Ag$_6$GeSO$_8$ (I4$_1$/amd, No. 141); r2SCAN; calculated largest energy gap near the Fermi level: 0.623 eV; calculated occupied-unoccupied gap: 0.000 eV
Ga$_6$Se$_5$S, 2D sheet; HISS; calculated largest energy gap near the Fermi level: 3.323 eV; calculated occupied-unoccupied gap: 3.323 eV
CaI$_2$ (calcium iodide) (R$\bar{3}$m, No. 166), neutral native calcium interstitial, supercell of 36 atoms; r2SCAN+D3(BJ); calculated largest energy gap near the Fermi level: 3.799 eV; calculated occupied-unoccupied gap: 0.000 eV [observed: undoped CaI2 (P-3m1): band gap 6.0 eV]
PbCd$_3$S$_3$Se (Cm, No. 8), neutral selenium vacancy defect (site 2 of 2), supercell of 32 atoms; TPSSh; calculated largest energy gap near the Fermi level: 1.376 eV; calculated occupied-unoccupied gap: 1.376 eV
Ti$_2$Si$_3$C$_5$ (Imm2, No. 44), neutral silicon-on-titanium antisite defect, supercell of 50 atoms; HSE06; calculated largest energy gap near the Fermi level: 1.801 eV; calculated occupied-unoccupied gap: 1.801 eV
Ca2BiI (R-3m), neutral I vacancy, 28-atom cell; B3LYP; calculated largest energy gap near the Fermi level: 1.034 eV; calculated occupied-unoccupied gap: 1.034 eV; total spin magnetic moment of the cell: 1 μB; largest local magnetic moment (spin contribution): 0.014 μB
Hg$_2$SiTe$_4$ (I$\bar{4}$, No. 82), mercury-site zinc (site 2 of 2), sublattice concentration 1/10; HSE06; calculated largest energy gap near the Fermi level: 1.355 eV; calculated occupied-unoccupied gap: 1.355 eV
LiSr$_2$Fe$_2$N$_3$ (C2/c, No. 15); B3LYP; calculated largest energy gap near the Fermi level: 2.034 eV; calculated occupied-unoccupied gap: 2.034 eV; largest local magnetic moment (spin contribution): 2.864 μB
ZnO (zinc oxide) (F$\bar{4}$3m, No. 216), zinc-site tantalum, sublattice concentration 1/16; HSE06; calculated largest energy gap near the Fermi level: 1.834 eV; calculated occupied-unoccupied gap: 0.000 eV [observed: undoped ZnO (zinc blende, F-43m): band gap 3.27 eV]
InGaAl3N5 (Cm), neutral vacant Al site (Va_Al) (site 2 of 3), 30-atom simulation cell; DSH (remark: doubtful); calculated largest energy gap near the Fermi level: 1.319 eV
Ge7SbSSe6Te (P1), far pair; LDA; calculated largest energy gap near the Fermi level: 0.323 eV; calculated occupied-unoccupied gap: 0.000 eV
InGa3Se3S, sheet; HSE06; calculated largest energy gap near the Fermi level: 2.631 eV; calculated occupied-unoccupied gap: 2.631 eV
Li$_3$CuCl$_4$ (R3m, No. 160), neutral copper vacancy defect, supercell of 32 atoms; HSE06 (remark: doubtful: a hybrid seldom loses a moment, so this one has probably kept a false state from its start); calculated largest energy gap near the Fermi level: 4.581 eV; calculated occupied-unoccupied gap: 0.000 eV; total spin magnetic moment of the cell: 0.000 μB; largest local magnetic moment (spin contribution): 0.000 μB
NaICl2 (R-3m); evGW0@r2SCAN; calculated largest energy gap near the Fermi level: 4.534 eV; calculated occupied-unoccupied gap: 4.534 eV
MgCdSn$_2$As$_4$ (I$\bar{4}$, No. 82); HSE06; calculated largest energy gap near the Fermi level: 0.865 eV; calculated occupied-unoccupied gap: 0.865 eV
Na10SrSn12 (I-43m), K substituting for Na (4-fold site), 1 in 20; PBEsol; calculated largest energy gap near the Fermi level: 0.663 eV; calculated occupied-unoccupied gap: 0.663 eV
CaPdF$_5$ (C2/c, No. 15); HSE06 (remark: doubtful: a missing or small moment may come from starting with too little spin, or none); calculated largest energy gap near the Fermi level: 3.254 eV; calculated occupied-unoccupied gap: 0.000 eV
Y$_3$Cu$_3$Sb$_4$ (I$\bar{4}$3d, No. 220), antimony-site bismuth, sublattice concentration 1/16; TM; calculated largest energy gap near the Fermi level: 0.309 eV; calculated occupied-unoccupied gap: 0.309 eV
Mo3Te4 (R-3), S substituting for Te (3-fold site), 1 in 16; M06-2X; calculated largest energy gap near the Fermi level: 1.513 eV [observed: undoped Mo3Te4 (hR15, R-3): band gap 0 eV (a metal, no gap)]
InGa$_5$P$_3$As$_3$ (Pmm2, No. 25), arsenic-site germanium (site 1 of 2), sublattice concentration 1/6; HSE06; calculated largest energy gap near the Fermi level: 1.025 eV; calculated occupied-unoccupied gap: 0.000 eV
ZnSeO$_3$ (zinc selenite) (Pnma, No. 62), zinc-site cadmium, sublattice concentration 1/8; rMS-RPBEl; calculated largest energy gap near the Fermi level: 3.845 eV; calculated occupied-unoccupied gap: 3.845 eV
GaB$_2$P$_2$Sb (P3m1, No. 156), phosphorus-site germanium (next to 3 B and 1 Ga), sublattice concentration 1/8; LDA; calculated largest energy gap near the Fermi level: 0.295 eV; calculated occupied-unoccupied gap: 0.000 eV
Ga2Te5 (I4/m), Zr substituting for Ga, 1 in 8; HSE06; calculated largest energy gap near the Fermi level: 1.538 eV; calculated occupied-unoccupied gap: 0.000 eV [observed: Ga2Te5 (I4/m): smallest direct gap 1.36 eV (film, optical absorption corrected for scattering)]
Y$_4$HfZrO$_{10}$ (P$\bar{1}$, No. 2); HSE06; calculated largest energy gap near the Fermi level: 6.046 eV; calculated occupied-unoccupied gap: 6.046 eV